DFT results

Compound; Space group; System; measured; Functional; Remark; Result
Ca2SnO4; Pbam; -; -; PET-MAD-S 1.6+D3(BJ) (machine-learned potential); -; lowest optical phonon at the zone centre (negative if imaginary) 107.1 cm⁻¹
PbZnI4; #156; on the lattice of PbCdI4; -; PBE+D3(BJ); -; hole mass (harmonic mean over directions) 0.811 m_e
Ba2TiSnO6; #225; -1.2% biaxial strain in the (001) plane; -; r²SCANh; -; calculated smallest direct gap 4.467 eV
SnMoS4; #156; -; -; vdW-DF-C09; -; volume 19.7 Å³/atom
V3Co2NiSi3; P3m1; +1.6% uniaxial strain along [1-100]; -; DFT (LDA); -; "density of states within about 0.2 eV of the Fermi level 0.582 states/eV per atom; largest spin moment on one atom 0.000 μB"
Mg4ZrN4; #215; +1.5% biaxial strain in the (001) plane, other dimensions held; -; DFT-PBE; -; "lowest optical phonon at the zone centre (negative if imaginary) 189.2 cm⁻¹; mean electronic relative permittivity 5.926"
nitratine (NaNO3); -; +1.5% biaxial strain in the (0001) plane; unstrained NaNO3 (R-3c): volume 12.28 Å³/atom (diffraction); SevenNet-l3i5+D3(BJ) (machine-learned potential); -; volume 12.6 Å³/atom
Rb2TlCrF6; #225; -; -; PBE+U; -; formation energy -2.89 eV/atom
LaLuAl2O6; P4/mmm; at 6 GPa; -; LAK; -; calculated band gap 3.94 eV
MgScSe2I; P2/m; -; -; PET-OMat-S+D3(BJ) (machine-learned potential); without LO-TO splitting; highest zone-center phonon frequency 291 cm-1
MgCdZn2O4; Cm; -; -; MACE-MPA-0 (machine-learned potential); -; bulk modulus 106 GPa
Ni2Cu2N; #123; +1.6% uniaxial strain along [110], other dimensions held; -; r²SCAN+rVV10; -; net magnetic moment 0.14 μB/atom